Calculated properties

At the PBEsol level, LiLa2CuO2S2 [P-4m2] (remark: without LO-TO splitting) shows a highest phonon wavenumber at q = 0 (without LO–TO splitting) of 482 cm-1.
At the r2SCAN level, Al6TeO12 [#148] shows a B0 of 235 GPa.
At the r2SCAN level, Cu2STe [P-4m2] (+2.4% biaxial strain in the (100) plane, other dimensions held) shows a density of states within about 0.2 eV of the Fermi energy of 0.658 states/eV per atom, a mean Fermi speed of 4.473 10⁵ m/s, a direction-averaged ωp of 4.498 eV, an orientationally averaged ρλ figure of merit of 13.67 10⁻¹⁶ Ω m², a strain energy per atom of 12.19 meV/atom and a mean biaxial stress (tension positive) of 3.652 GPa.
According to r2SCAN, KMg2BO3Br2 [#155] has an εs of 4.2.
At the HSE06 level, LiThNSe [#166] (applied [11-20]–[1-100] shear of +4.5%) shows a theoretical minimum vertical band gap of 2.895 eV, a strain energy per atom of 5.427 meV/atom and a σ_shear of 2.038 GPa.
According to r2SCAN, YHfNi4Ga2 [#187] has a formation energy per atom of -0.57 eV per atom.
According to PET-OMAD-S (machine-learned potential), MgPb3SnS5 [#160] has an average volume per atom of 23.6 Å³/atom.
At the HSE06 level, SnGe2Si5 [P3m1] shows a formation energy per atom of 0.09 eV per atom.
According to PBEsol, AlBN2 [#156] (+0.5% (0001) biaxial strain) (remark: without LO-TO splitting) has a highest phonon wavenumber at q = 0 (without LO–TO splitting) of 1019 cm-1.
According to TPSS, HfZrMoPd [#99] has a density of states within about 0.2 eV of the Fermi energy of 0.665 states/eV per atom and a mean Fermi speed of 3.858 10⁵ m/s.
According to AM05, HfTiMnNi [#99] has a theoretical band gap Eg of 0.00 eV.
According to PET-MAD-S 1.6 (machine-learned potential), Al4NPAs2 [#111] ((001) biaxial strain, ε∥ = +2%, ε⊥ = 0) (remark: without LO-TO splitting) has a highest phonon wavenumber at q = 0 (without LO–TO splitting) of 476 cm-1.
At the BLYP level, TiPdGe [#62] (remark: doubtful: it includes the strain energy of another functional's geometry) shows a formation energy per atom of -0.52 eV per atom.
In the lab, unstrained As2Se3 (P21/c) shows a volume of 25.93 Å³/atom (diffraction). According to HSE06+D3, As2Se3 [R-3m] (+3.6% biaxial strain in the (0001) plane) has an average volume per atom of 23.6 Å³/atom.
At the PBEsol level, Rb4KAgTe2H2 [#139] shows a formation energy per atom of -0.53 eV per atom.
According to r2SCAN, Zn2Y2Cu2As3P [Cm] (-2% biaxial strain in the (001) plane) has a lattice parameter a of 14.76 angstrom, a length of lattice vector b of 3.980 angstrom, a c-axis length of 7.077 angstrom, a density ρ of 6.153 g cm⁻³, an average nearest-neighbor distance ⟨dNN⟩ of 2.514 angstrom and a shortest Y–neighbor distance in the first coordination shell of 2.811 angstrom.